Calculated properties

## Al4 As1 P2 Sb1 (Amm2), under biaxial strain of -1.5% in the (001) plane
HSE12 results
computed VBM–CBM gap: 1.1 eV

## Hf3 Pt1 S3 Se5 (P3m1), under biaxial strain of -1% in the (0001) plane
HSE results
computed VBM–CBM gap: 0.6 eV

## NaLiSO4 (I-4)
HSE results
computed VBM–CBM gap: 7.4 eV

## NbVN2 (Pmm2), 2 + 2 superlattice
HSE results
computed VBM–CBM gap: 0.0 eV

## Bi1 Se3 Sn1 (R-3)
HSE06+D3(BJ) results
computed VBM–CBM gap: 0.3 eV

## calcium fluoroberyllate (I41/a)
HSE results
computed VBM–CBM gap: 10.3 eV

## Br2 Cl1 Si1 (C2/m), under 0.5 GPa pressure
LDA results
computed VBM–CBM gap: 4.0 eV

## WC-type zirconium monotelluride, under uniaxial strain of +0.75% in the [11-20] direction
LAK results
computed VBM–CBM gap: 0.0 eV

## cobalt monogermanide (Pnma), lattice fixed to that of CoSi
MS1 results
computed VBM–CBM gap: 0.0 eV
experiment: unstrained CoGe (P213): band gap 0 eV (metallic, no gap)

## Al1 In2 N4 Sc1 (Cmmm)
TASK results
computed VBM–CBM gap: 1.9 eV

## TaMo3S4Se4 (P3m1)
LDA results
computed VBM–CBM gap: 0.0 eV

## Cd1 In2 O6 Pb1 (R3)
HSE results
computed VBM–CBM gap: 1.8 eV

## Pb2 S1 Se1 (C2/m), under biaxial strain of -1% in the (001) plane
HSE results
computed VBM–CBM gap: 0.7 eV
experiment: unstrained PbS0.5Se0.5 (alloy, Fm-3m): band gap 0.33 eV (300 K)

## As1 Br6 Cs2 Na1 (Fm-3m)
HSE results
computed VBM–CBM gap: 3.2 eV

## MgGaAlSeSTe2 (P1), +1.5% biaxial strain in the (010) plane
evGW@r²SCAN results
computed VBM–CBM gap: 3.4 eV

## I6 In1 Lu1 Rb2 (Fm-3m)
HLE16 results
computed VBM–CBM gap: 3.4 eV

## C3 Ge1 Si2 (P3m1)
HSE results
computed VBM–CBM gap: 2.4 eV

## Ag3In (Pmm2)
GGA-PBEsol results
computed VBM–CBM gap: 0.0 eV

## Ag1 Al7 (C2/m), lattice fixed to that of CuAl7
r²SCAN results
computed VBM–CBM gap: 0.0 eV

## Au2 Nb1 (P6/mmm)
r²SCAN+rVV10 results
computed VBM–CBM gap: 0.0 eV

## Hg1 Mg2 S4 Zn1 (P3m1), under 4 GPa pressure
HSE results
computed VBM–CBM gap: 2.3 eV

## Lu2RuAgC (P4/mmm), on the lattice of La2RuAgC
LAK results
computed VBM–CBM gap: 0.0 eV

## Ag1 Ti4 (I4/mmm), [100]–[001] shear strain: +3%
HSE results
computed VBM–CBM gap: 0.0 eV

## Ba2 Bi1 O6 Os1 (R-3), uniaxial strain ∥ [1-100]: +1.5%, transverse dimensions constant
r²SCAN+D3(BJ) results
remark: not the ground state
computed VBM–CBM gap: 1.0 eV